We ran GW (G0W0@PBEsol) on TiSiC2 in P6_3mc, no. 186 (in the HfSiC2 lattice) and found that its theoretical energy gap is 1.7 eV.
We ran M05 on Na2InBiBr6 in R3, no. 146 and found that its theoretical energy gap is 4.1 eV.
When TiVMo2N2 in Amm2 is calculated with r2SCAN, the theoretical energy gap is 0.0 eV.
We ran GW (G0W0@r²SCAN) on MgCdZn4O6 in P3, no. 143 (under biaxial strain of +3% in the (0001) plane) and found that its theoretical energy gap is 2.5 eV.
We ran PBEsol on ordered MgS0.5Te0.5 in R3m, no. 160 and found that its theoretical energy gap is 1.4 eV.
We ran HSE06 on InGa6P4Sb3 in Cm, no. 8 and found that its theoretical energy gap is 0.8 eV.
We ran MN15-L on LaFeSi in P4/nmm, no. 129 (under biaxial strain of -3% in the (100) plane) and found that its theoretical energy gap is 0.0 eV.
We ran GW (G0W0@r²SCAN) on ordered Ba0.75Ca0.25S in I4/mmm, no. 139 and found that its theoretical energy gap is 3.8 eV.
When AgInTe2 in I-42d is calculated with HSE06, the theoretical energy gap is 1.0 eV. As measured, it has a band gap of 0.96 eV.
We ran HSE06 on KAu2P in I-42d, no. 122 (under biaxial strain of +0.75% in the (001) plane) (remark: doubtful) and found that its theoretical energy gap is 1.5 eV.
When RhPt3 in Pm-3m, no. 221 (under biaxial strain of -1.2% in the (001) plane) is calculated with vdW-DF-cx, the theoretical energy gap is 0.0 eV.
When ordered Cd0.5Hg0.5Se in P4/mmm, no. 123 is calculated with HSE03, the theoretical energy gap is 0.0 eV.